crystal  symmetry  case  method  remark  result  experiment
wurtzite ZnS  P63mc  -  HSE06  -  calculated widest gap near the Fermi level 3.304 eV; calculated gap between filled and empty levels 3.304 eV  band gap 3.91 eV (2H, 2 K, gap at Gamma)
(110)-oriented MoGeSi surface  I4mm, tetragonal  4.6 Å thin film  PBEsol  -  density of states within about 0.2 eV of the Fermi level 0.726 states/eV per atom  -
ordered Si$_{0.5}$Ge$_{0.5}$  R$\bar{3}$m, rhombohedral  P on the Ge site (P$_{Ge}$) (next to 4 Ge), 1 out of 16  PW91  doubtful: it includes the strain energy of another functional's geometry  substitution energy 0.46 eV  -
ordered TiSe$_{0.5}$S$_{0.5}$  Pmm2, orthorhombic  Br on the S site (Br$_{S}$), +1.2% biaxial strain in the (010) plane ({11-20} of the parent hexagonal lattice), 1 in 8 substituted  PBE  doubtful: it includes the strain energy of another functional's geometry  substitution energy 2.34 eV  -
Mo2S2SeTe  P3m1  neutral S vacancy (site 2 of 2), 24-atom cell  PBE+D3(BJ)  -  mean outward shift of the defect site's first shell of neighbours -0.009 Å; largest shift of a host atom 0.075 Å  -
alpha-tin monoxide  -  2D form, layer count 2  LDA  -  electron affinity 3.71 eV  SnO (P4/nmm): electron affinity 3.8 eV (printed film about 4 nm thick, UPS)
ordered Hg$_{0.4}$Zn$_{0.6}$S  P1, triclinic  -  WC  -  calculated widest gap near the Fermi level 0.449 eV; calculated gap between filled and empty levels 0.449 eV  -
GeBiSbTe4  -  substitutional hafnium on the antimony site in a sheet, sublattice concentration 1/4  PBE  -  calculated widest gap near the Fermi level 0.374 eV; calculated gap between filled and empty levels 0.000 eV  -
4H-Ge  P63/mmc  (0001) surface, 20.0 Å film, hydrogen-capped  HSEsol  -  ionization potential 4.67 eV  -
GaNi$_6$Si  P4/mmm, tetragonal  -  PBEsol  doubtful  density of states within about 0.4 eV of the Fermi level 0.724 states/eV per atom  -
BiAs$_2$Sb$_3$Se$_4$Te$_5$  -  2D form  r²SCAN+rVV10  doubtful  ionization potential 4.86 eV  -
(100)-oriented hafnium silicon selenide surface  P4/nmm, tetragonal  3.6 Å thin film  revPBE  -  ionization potential 4.90 eV  -
Zr$_2$HfCN$_2$  P3m1, trigonal  vanadium on the Zr site (next to 6 N), 1 out of 8  PBEsol  doubtful  spin polarisation near the Fermi level 0.17 %  -
Ta$_2$ZrC$_3$  P$\bar{3}$m1, trigonal  Ti on the Zr site (Ti$_{Zr}$), 1 out of 4  vdW-DF-cx  -  density of states within about 0.4 eV of the Fermi level 0.311 states/eV per atom  -
AgTeSe2  I4/mmm  -  PBE  doubtful  density of states within about 0.4 eV of the Fermi level 0.491 states/eV per atom  -
lanthanum  -  thin (10$\bar{1}$0)-oriented layer, with a thickness of about 10 Å  PBE  -  calculated band gap 0.00 eV  -
(11$\bar{2}$0)-oriented Sn$_2$CuCo surface  P$\bar{3}$m1, trigonal  6.0 Å thin film  LDA  doubtful: it includes the strain energy of another functional's geometry  surface energy 1.39 J/m²  -
HfN  P63/mmc  (10-10) surface, 10.8 Å film  SevenNet-0 (machine-learned potential)  -  surface energy 1.94 J/m²  -
Ta2As3P  Cm  (010) surface, 5.0 Å film  PBEsol  -  calculated band gap 0.00 eV  -
AlIn$_4$P$_2$As$_3$  R3m, rhombohedral  -  PET-OMat-S (machine-learned potential)  without LO-TO splitting  top optical phonon 354 cm⁻¹  -
Li$_4$GeS$_2$O$_2$  Cmcm, orthorhombic  -  PBE  -  density 2.535 g/cm³; mean distance to the nearest neighbour 2.023 Å; lattice constant a 9.653 Å; lattice constant b 8.310 Å; lattice constant c 6.417 Å; mean distance from O to its 5 nearest neighbours 2.033 Å  -
SnTaSe$_4$  P$\bar{3}$m1, trigonal  -  LDA  -  density of states within about 0.4 eV of the Fermi level 0.327 states/eV per atom  -
Bi$_4$Sb$_4$Se$_6$Te$_5$S  Pm, monoclinic  -  PBE+D3(BJ)  -  calculated band gap 0.33 eV  -
(11$\bar{2}$0)-oriented WZ indium arsenide surface  -  6.4 Å thin film  PBEsol+D3(BJ)  -  electron affinity 4.22 eV  InAs (phase not stated): electron affinity 4.9 eV (vacuum-cleaved surface)
Ni$_3$Tc  Pm$\bar{3}$m, cubic  -  r2SCAN  doubtful  volume 11.7 Å³ per atom  -
lonsdaleite (C)  P63/mmc  (0001) surface, 12.5 Å film, hydrogen-capped  PBEsol  -  ionization potential 3.17 eV  -
titanium dioxide-II  -  -  HSE06  -  calculated widest gap near the Fermi level 4.139 eV; calculated gap between filled and empty levels 4.139 eV  TiO2 (Pbcn): optical gap 3.18 eV (nanostructure, roughly, taken as an indirect gap, at an unstated temperature, by EELS and diffuse reflectance, on a nanocrystalline powder)
NiCoGeSi  Pmc2$_1$, orthorhombic  -  r2SCAN  -  volume 12.4 Å³ per atom  -
(100)-oriented ordered Hf$_{0.5}$Zr$_{0.5}$O$_2$ surface  P2$_1$, monoclinic  10.1 Å thin film  HSE06  -  ionization potential 8.08 eV  -
(110)-oriented B2 FeCo surface  Pm$\bar{3}$m, cubic  11.9 Å thin film  LDA  -  net moment 2.20 μB per atom  -
Ge3C  P-4m2  Ga substituting for Ge (site 2 of 4), 16.7% Ga  PBEsol  -  density of states within about 0.4 eV of the Fermi level 0.142 states/eV per atom  -
Ag2CuAl2  C2/m  (001) surface, 9.3 Å film  PBE  -  mean distance to the nearest neighbour 2.654 Å; distance between the film's outermost nuclei 7.775 Å; shortest distance between two atoms 2.611 Å  -